Computed values

| Crystal | Space group | Case | Functional | Result | lab value |
|---|---|---|---|---|---|
| AgAuCe2Sn2 | P3m1 | - | WC | density of states N(E) averaged over approximately E_F ± 0.2 eV 3.424 states/eV per atom; spin polarization near the Fermi level 91.10 %; largest atomic spin magnetic moment 0.788 μ_B | - |
| TaNb4W5 | P4/mmm | - | DFT-PBEsol | frequency of the lowest Γ-point optical mode (negative values denote imaginary frequencies) 44.51 cm-1 | - |
| MoN4Ti3 | R-3m | +3% equibiaxial strain in (0001) | GFN1-xTB (tight binding) | E(ε) − E(0) 14.35 meV atom⁻¹; average in-plane normal stress (+ tensile, − compressive) 4.627 GPa | - |
| 2H-AgAlO2 | - | +1.2% equibiaxial strain in (11-20) | DFT-PBEsol | volume 11.1 Å³/atom | unstrained AgAlO2 (P63/mmc): volume = 11.09 Å³/atom (diffraction) |